Rb2SmHoTe4 in P2/m by r2SCAN+rVV10 => atomic volume 37.1 Å³ per atom
Li2PbZrF8 in I-4 by DFT-r2SCAN => atomic volume 12.5 Å³ per atom
Ac5W2O12 in P1 by r2SCAN+U => atomic volume 17.0 Å³ per atom
K4IrO4 in C2/m by DFT-r2SCAN => atomic volume 18.9 Å³ per atom
RaSrGdBiO6 in C2/c by DFT-r2SCAN => atomic volume 16.0 Å³ per atom
Sn4Bi in R-3m by r2SCAN+rVV10 => atomic volume 27.8 Å³ per atom
SrGe2As2 in R-3m by r2SCAN+rVV10 => atomic volume 23.7 Å³ per atom
C20H24Cl6Sn2 in P-1 by r2SCAN+rVV10 => atomic volume 11.4 Å³ per atom
Mn2Co4AlGe in R-3m by DFT-r2SCAN => atomic volume 11.4 Å³ per atom
CsRbSnSe3 in C2/m by r2SCAN+rVV10 => atomic volume 37.5 Å³ per atom
NiPdV2O8 in P-3m1 by r2SCAN+U => atomic volume 12.4 Å³ per atom
TaNb6Ga in Pm-3 by DFT-r2SCAN => atomic volume 17.8 Å³ per atom
Ba2EuTaO6 in R-3 by DFT-r2SCAN => atomic volume 15.5 Å³ per atom
AgCu8Se6 in R-3 by DFT-r2SCAN => atomic volume 18.5 Å³ per atom
CaFeCoAs2 in I-4m2 by DFT-r2SCAN => atomic volume 17.6 Å³ per atom
Ca2PtBi in P4/mmm by r2SCAN+rVV10 => atomic volume 25.0 Å³ per atom
Mn2RuGe in F-43m by DFT-r2SCAN => atomic volume 13.5 Å³ per atom
Rh2IrO6 in Pnnm by DFT-r2SCAN => atomic volume 10.8 Å³ per atom
Ag7TeSe3 in Cm by DFT-r2SCAN => atomic volume 23.4 Å³ per atom
La8Sc2In in C2/m by DFT-r2SCAN => atomic volume 33.5 Å³ per atom
Sn3Te2Se in P-3m1 by r2SCAN+rVV10 => atomic volume 29.9 Å³ per atom
C12H15Cl3NO5P in P21 by r2SCAN+rVV10 => atomic volume 9.9 Å³ per atom
zinc succinate in C2 by DFT-r2SCAN => atomic volume 10.5 Å³ per atom [experiment: volume = 10.35 Å³/atom (293 K, diffraction)]
GdFeGeO5 in Pbam by r2SCAN+U => atomic volume 11.5 Å³ per atom
K3LiTl2I6 in C2/m by r2SCAN+rVV10 => atomic volume 40.1 Å³ per atom
La2Mg4NiIr in Amm2 by DFT-r2SCAN => atomic volume 22.6 Å³ per atom
MoTeSe in P63mc by r2SCAN+rVV10 => atomic volume 23.0 Å³ per atom
K2ZnCr4O14·2H2O in P-1 by DFT-r2SCAN => atomic volume 13.4 Å³ per atom [experiment: volume = 13.58 Å³/atom (diffraction)]
V4MnFe in C2/m by DFT-r2SCAN => atomic volume 12.8 Å³ per atom
C28H36N2O4S2 in P-1 by r2SCAN+rVV10 => atomic volume 8.6 Å³ per atom
BaSrGaGe in Amm2 by DFT-r2SCAN => atomic volume 32.5 Å³ per atom
RbTlRuBr6 in P312 by r2SCAN+rVV10 => atomic volume 34.5 Å³ per atom